NbGa3 [I4/mmm, no. 139] was studied in DFT-PBEsol, where its resistivity from phonons at 300 K (in the basal plane) equals 24.38 μΩ cm, its resistivity from phonons at 300 K (along c) equals 22.99 μΩ cm, its electron-phonon coupling constant λ equals 0.120 and its electrons' mean free path at 300 K equals 25.37 nm.
Within DFT-PBEsol, titanium aluminide [P4/nmm, no. 129] (m/n superlattice, m = 2, n = 2) is found to have a resistivity from phonons at 300 K (in the basal plane) of 45.35 μΩ cm, a resistivity from phonons at 300 K (along c) of 45.70 μΩ cm, an electron-phonon coupling constant λ of 0.783 and an electrons' mean free path at 300 K of 2.919 nm. In the lab, TiAl (phase not stated) shows a resistivity of 48.5 μΩ cm (fused sample).
ordered MoSb0.5P0.5 [P-6m2, no. 187] (using the Mo2AsP cell parameters) was studied in DFT-PBEsol, where its resistivity from phonons at 300 K (in the basal plane) equals 17.16 μΩ cm, its resistivity from phonons at 300 K (along c) equals 9.472 μΩ cm, its electron-phonon coupling constant λ equals 0.321 and its electrons' mean free path at 300 K equals 7.892 nm.
Within DFT-PBEsol, hcp Ba [P63/mmc] (remark: doubtful) is found to have a resistivity from phonons at 300 K (in the basal plane) of 57.46 μΩ cm and a resistivity from phonons at 300 K (along c) of 84.79 μΩ cm. When Ba (Im-3m) is measured, the resistivity is 33.2 μΩ cm (polycrystal, 293 K, handbook value). When Ba (bcc, Im-3m) is measured, the resistivity is 36 μΩ cm (273 K).
fcc La [Fm-3m] (+1% biaxial strain in the (001) plane) was studied in DFT-PBEsol (remark: doubtful), where its resistivity from phonons at 300 K (in the basal plane) equals 92.00 μΩ cm, its resistivity from phonons at 300 K (along c) equals 92.49 μΩ cm, its electron-phonon coupling constant λ equals 3.105 and its electrons' mean free path at 300 K equals 0.853 nm. When unstrained La (fcc, Fm-3m) is measured, the resistivity is 65 μΩ cm (273.15 K, ideal resistivity, impurity part subtracted). When unstrained La (α, P63/mmc) is measured, the electron–phonon coupling constant is 0.76.
Within DFT-r2SCAN, Nb2AlC MAX phase is found to have a resistivity from phonons at 300 K (in the basal plane) of 11.85 μΩ cm, a resistivity from phonons at 300 K (along c) of 60.12 μΩ cm, an electron-phonon coupling constant λ of 0.345 and an electrons' mean free path at 300 K of 8.999 nm. In experiments on it, the resistivity is 39 μΩ cm (295 K) and the resistivity is 29 μΩ cm (300 K).
Zr2CN [P4/mmm, no. 123] was studied in DFT-r2SCAN, where its resistivity from phonons at 300 K (in the basal plane) equals 15.39 μΩ cm, its resistivity from phonons at 300 K (along c) equals 13.23 μΩ cm, its electron-phonon coupling constant λ equals 0.496 and its electrons' mean free path at 300 K equals 8.504 nm.
Within DFT-PBEsol, ScAuGe [P6_3mc, no. 186] (remark: doubtful) is found to have a resistivity from phonons at 300 K (in the basal plane) of 41.88 μΩ cm, a resistivity from phonons at 300 K (along c) of 121.4 μΩ cm, an electron-phonon coupling constant λ of 0.280 and an electrons' mean free path at 300 K of 48.10 nm. Measurements on it find a resistivity of 60 μΩ cm (polycrystal, 300 K).
Within DFT-PBEsol, hafnium indium carbide [P6_3/mmc, no. 194] (using the Ti2InC cell parameters) is found to have a resistivity from phonons at 300 K (in the basal plane) of 7.290 μΩ cm, a resistivity from phonons at 300 K (along c) of 31.13 μΩ cm, an electron-phonon coupling constant λ of 0.149 and an electrons' mean free path at 300 K of 17.82 nm. In experiments on unstrained Hf2InC (211 MAX phase, P63/mmc), the resistivity is 55 μΩ cm (300 K).
Within DFT-PBEsol, WMoAgAl5 [P4/mmm, no. 123] (remark: doubtful) is found to have a resistivity from phonons at 300 K (in the basal plane) of 36.78 μΩ cm, a resistivity from phonons at 300 K (along c) of 23.11 μΩ cm, an electron-phonon coupling constant λ of 0.181 and an electrons' mean free path at 300 K of 21.73 nm.
Within DFT-PBEsol, LaIrSi3 [I4mm, no. 107] ((001) in-plane biaxial strain of +2%, no out-of-plane cell relaxation) is found to have a resistivity from phonons at 300 K (in the basal plane) of 30.31 μΩ cm, a resistivity from phonons at 300 K (along c) of 27.42 μΩ cm, an electron-phonon coupling constant λ of 0.412 and an electrons' mean free path at 300 K of 7.227 nm. Measurements on unstrained LaIrSi3 (BaNiSn3-type tetragonal, I4mm) find an electron–phonon coupling constant of 0.41 (ceramic, by McMillan's formula, McMillan inversion of heat capacity data).
Within DFT-PBEsol, platinum ((001) in-plane biaxial strain of +2.4%, no out-of-plane cell relaxation) is found to have a resistivity from phonons at 300 K (in the basal plane) of 11.01 μΩ cm, a resistivity from phonons at 300 K (along c) of 11.24 μΩ cm, an electron-phonon coupling constant λ of 0.674 and an electrons' mean free path at 300 K of 4.565 nm. When unstrained Pt (Fm-3m) is measured, the resistivity is 10 μΩ cm (293 K) and the electron–phonon coupling constant is 0.6 (empirical, from tunnelling, Tc and specific heat). When unstrained Pt (cubic, Fm-3m) is measured, the resistivity is 10.5 μΩ cm (293 K).
Within DFT-PBEsol, NbVC2 [P-6m2, no. 187] is found to have a resistivity from phonons at 300 K (in the basal plane) of 38.08 μΩ cm, a resistivity from phonons at 300 K (along c) of 13.57 μΩ cm, an electron-phonon coupling constant λ of 1.047 and an electrons' mean free path at 300 K of 4.234 nm.
anti-CdI2-type silver oxide was studied in DFT-r2SCAN, where its resistivity from phonons at 300 K (in the basal plane) equals 36.88 μΩ cm, its resistivity from phonons at 300 K (along c) equals 36.94 μΩ cm, its electron-phonon coupling constant λ equals 0.484 and its electrons' mean free path at 300 K equals 3.550 nm.
Within DFT-PBEsol, hexagonal close-packed zinc is found to have a resistivity from phonons at 300 K (in the basal plane) of 5.205 μΩ cm, a resistivity from phonons at 300 K (along c) of 4.895 μΩ cm, an electron-phonon coupling constant λ of 0.346 and an electrons' mean free path at 300 K of 20.09 nm. As measured, Zn (P63/mmc) has a resistivity of 5.8 μΩ cm (hexagonal, single crystal, in the basal plane), a resistivity of 6.13 μΩ cm (along c, 298 K) and an electron–phonon coupling constant of 0.38 (by McMillan's formula, from Tc and Debye temperature, mu* = 0.1).
Within DFT-PBEsol, alpha-scandium (pressure: 1.5 GPa) is found to have a resistivity from phonons at 300 K (in the basal plane) of 61.46 μΩ cm, a resistivity from phonons at 300 K (along c) of 24.12 μΩ cm, an electron-phonon coupling constant λ of 0.517 and an electrons' mean free path at 300 K of 2.279 nm. In experiments on Sc (P63/mmc) at ambient pressure, the resistivity is 70.9 μΩ cm (in the basal plane, 295 K, handbook value). In experiments on Sc (hcp, α, P63/mmc) at ambient pressure, the resistivity is 26.88 μΩ cm (along c, 300 K).
Within DFT-PBEsol, fluorite-type PtSn2 [Fm-3m] (-3% uniaxial strain along [111]) is found to have a resistivity from phonons at 300 K (in the basal plane) of 11.66 μΩ cm, a resistivity from phonons at 300 K (along c) of 12.38 μΩ cm, an electron-phonon coupling constant λ of 0.347 and an electrons' mean free path at 300 K of 13.20 nm.
NiAs-type nickel selenide was studied in DFT-PBEsol, where its resistivity from phonons at 300 K (in the basal plane) equals 31.05 μΩ cm, its resistivity from phonons at 300 K (along c) equals 19.10 μΩ cm, its electron-phonon coupling constant λ equals 0.767 and its electrons' mean free path at 300 K equals 4.184 nm.
rock salt lanthanum monosulfide ((001)-plane biaxial strain: +3%) was studied in DFT-PBEsol, where its resistivity from phonons at 300 K (in the basal plane) equals 18.82 μΩ cm, its resistivity from phonons at 300 K (along c) equals 14.66 μΩ cm, its electron-phonon coupling constant λ equals 0.394 and its electrons' mean free path at 300 K equals 7.029 nm. As measured, unstrained LaS (Fm-3m) has a resistivity of 25 μΩ cm (295 K). As measured, unstrained LaS (NaCl type, Fm-3m) has a resistivity of 30 μΩ cm.
osmium [P6_3/mmc, no. 194] ((0001)-plane biaxial strain: -1.6%) was studied in DFT-r2SCAN, where its resistivity from phonons at 300 K (in the basal plane) equals 7.093 μΩ cm, its resistivity from phonons at 300 K (along c) equals 5.549 μΩ cm, its electron-phonon coupling constant λ equals 0.420 and its electrons' mean free path at 300 K equals 9.140 nm. In the lab, unstrained Os (P63/mmc) shows an electron–phonon coupling constant of 0.39 (by McMillan's formula). In the lab, unstrained Os (hcp, P63/mmc) shows a resistivity of 9.09 μΩ cm (295 K) and a resistivity of 9.5 μΩ cm (273 K).
Within DFT-PBEsol, fcc Ca [Fm-3m] (+2% biaxial strain in the (111) plane, other dimensions held) is found to have a resistivity from phonons at 300 K (in the basal plane) of 8.310 μΩ cm and an electrons' mean free path at 300 K of 17.59 nm. In the lab, unstrained Ca (Fm-3m) shows a resistivity of 3.45 μΩ cm (given as electrical conductivity).
Within DFT-PBEsol, kotulskite (palladium monotelluride) (under uniaxial strain of -3.6% in the [0001] direction, other dimensions fixed) is found to have a resistivity from phonons at 300 K (in the basal plane) of 21.54 μΩ cm, a resistivity from phonons at 300 K (along c) of 14.89 μΩ cm, an electron-phonon coupling constant λ of 0.632 and an electrons' mean free path at 300 K of 5.888 nm. Measurements on unstrained PdTe (NiAs-type hexagonal, P63/mmc) find a resistivity of 61.7 μΩ cm (single crystal, 300 K, four-probe resistivity). Measurements on unstrained PdTe (P63/mmc) find an electron–phonon coupling constant of 0.7 (polycrystal, by McMillan's formula, McMillan formula from Tc and a Debye temperature of 200 K).
Al3Ag [P4/mmm, no. 123] was studied in DFT-PBEsol, where its resistivity from phonons at 300 K (in the basal plane) equals 3.888 μΩ cm, its resistivity from phonons at 300 K (along c) equals 6.253 μΩ cm, its electron-phonon coupling constant λ equals 0.377 and its electrons' mean free path at 300 K equals 17.85 nm.
titanium nitride (under uniaxial strain of +2% in the [111] direction, other dimensions fixed) was studied in DFT-PBEsol, where its resistivity from phonons at 300 K (in the basal plane) equals 15.55 μΩ cm, its resistivity from phonons at 300 K (along c) equals 16.30 μΩ cm, its electron-phonon coupling constant λ equals 0.708 and its electrons' mean free path at 300 K equals 3.953 nm. Measurements on unstrained TiN (Fm-3m) find a resistivity of 21.7 μΩ cm (bulk). Measurements on unstrained TiN (face-centred cubic, Fm-3m) find a resistivity of 21.7 μΩ cm.
Within DFT-PBEsol, Ti2GaC MAX phase [P6_3/mmc, no. 194] (remark: doubtful) is found to have a resistivity from phonons at 300 K (in the basal plane) of 10.02 μΩ cm, a resistivity from phonons at 300 K (along c) of 44.15 μΩ cm, an electron-phonon coupling constant λ of 0.174 and an electrons' mean free path at 300 K of 12.71 nm.
Within DFT-r2SCAN, IrAg [P-6m2, no. 187] (using the IrCu cell parameters) (remark: doubtful) is found to have a resistivity from phonons at 300 K (in the basal plane) of 13.39 μΩ cm and an electron-phonon coupling constant λ of 0.403.
Within DFT-r2SCAN, AlB2-type vanadium diboride [P6/mmm, no. 191] is found to have a resistivity from phonons at 300 K (in the basal plane) of 9.333 μΩ cm, a resistivity from phonons at 300 K (along c) of 6.522 μΩ cm, an electron-phonon coupling constant λ of 0.319 and an electrons' mean free path at 300 K of 9.440 nm. When it is measured, the resistivity is 23 μΩ cm (AlB2 type) and the resistivity is 13 μΩ cm (295 K, handbook value).